Calculated properties

Within GLLB-SC, Sn2S3Se (P3m1) is found to have a calculated band gap of 1.34 eV.

Within LDA, Al8P3As5 (R3m) (remark: doubtful: it includes the strain energy of another functional's geometry) is found to have an energy of formation of -0.51 eV/atom.

Within HSEsol, Nb4Ta2AsP5 (Cm) (+2% uniaxial strain along [010]) is found to have a calculated band gap of 0.00 eV.

Within MACE-MPA-0 (machine-learned potential), SiCu3 (Pm-3m) (on the lattice of PtCu3) is found to have a lowest optical phonon at the zone centre (negative if imaginary) of 94.12 cm⁻¹.

LiKH2O2 (Pm) (-1% biaxial strain in the (100) plane) was studied in PBE+D3, where its calculated smallest direct gap equals 3.037 eV.

Within mBJ, chalcopyrite BeSiN2 (I-42d) (+1.6% uniaxial strain along [001], other dimensions held) (remark: doubtful) is found to have a hole mass (harmonic mean over directions) of 0.772 m_e.

Within PBEsol, Hf2ZrTiSe8 (I-42m) is found to have a calculated smallest direct gap of 0.273 eV.

Within PBE, AgPt (P4/mmm) is found to have a calculated band gap of 0.00 eV.

Zn2SeTe (P-4m2) was studied in PBE, where its density equals 5.322 g/cm³, its mean distance to the nearest neighbour equals 2.548 Å, its lattice constant a equals 4.212 Å, its lattice constant c equals 5.932 Å and its shortest distance from Zn to another atom equals 2.518 Å.

Within SCAN, NaP (P4/mmm) is found to have a volume of 17.4 Å³/atom. Measurements on NaP (P212121) find a volume of 21.60 Å³/atom (diffraction).

Within PBE+D3(BJ), WMo3S8 (P-6m2) (+2% biaxial strain in the (0001) plane) is found to have a hole mass (harmonic mean over directions) of 0.636 m_e, an energy relative to the unstrained cell of 11.53 meV/atom and a mean in-plane stress, positive in tension of 5.369 GPa.

InSnTe2 (P4/mmm) (-1% biaxial strain in the (001) plane) was studied in LDA, where its lowest optical phonon at the zone centre (negative if imaginary) equals 37.04 cm⁻¹.

SnCdCu2O4 (P-3m1) (-3% uniaxial strain along [1-100]) was studied in PBEsol (remark: doubtful), where its net moment equals 0.07 μB/atom.

Within PBEsol, AlGaInSb3 (P3m1) (+2.4% uniaxial strain along [11-20]) is found to have an energy relative to the unstrained cell of 3.134 meV/atom and a uniaxial stress, positive in tension of 1.463 GPa.

Within PBEsol, Zr2CN (R-3m) (-0.75% biaxial strain in the (0001) plane) is found to have a strain normal to the (0001) plane of 0.477 %.

antifluorite Li2Te (Fm-3m) (-4.5% uniaxial strain along [001]) was studied in revPBE+D3, where its volume equals 21.6 Å³/atom. Experimentally, unstrained Li2Te (Fm-3m) has a volume of 22.93 Å³/atom (diffraction).

InCuS2 (Pmn2_1) was studied in PBE (remark: without LO-TO splitting), where its top optical phonon equals 327 cm-1. Experiment gives InCuS2 (I-42d) a highest zone-centre phonon of 328 cm⁻¹ (infrared spectroscopy).

Within HSE06@PBE, a free-standing 2D crystal of Ga6Se5S (remark: doubtful) is found to have an ionization energy of 6.32 eV.

Within LDA, NbSiCSn (P3m1) is found to have a density of states at the Fermi level of 0.977 states/eV per atom.

Within PBE, InScN2 (P-3m1) is found to have an elastic constant C13 of 86.77 GPa, an elastic constant C33 of 357.0 GPa, an elastic constant C44 of 98.06 GPa, a Poisson's ratio (Hill average) of 0.237, a longitudinal speed of sound in a polycrystal of 7.223 km/s and a transverse speed of sound in a polycrystal of 4.240 km/s.

Within PBEsol, Sr2FeO3F (P4/nmm) (+1% biaxial strain in the (001) plane) (remark: doubtful) is found to have a density of states within about 0.4 eV of the Fermi level of 0.241 states/eV per atom and a spin polarisation near the Fermi level of -59.96 %.

A free-standing 2D crystal of NbSe2 (+2.4% biaxial strain in its plane) was studied in PBEsol, where its work function equals 5.66 eV.

CuCoTa (Cmcm) was studied in PBE, where its density of states within about 0.4 eV of the Fermi level equals 1.175 states/eV per atom, its spin polarisation near the Fermi level equals -2.34 % and its largest spin moment on one atom equals 0.746 μB.

Within PBEsol, SnSiGe2 (R3m) (remark: doubtful: it includes the strain energy of another functional's geometry) is found to have an energy of formation of 0.08 eV/atom.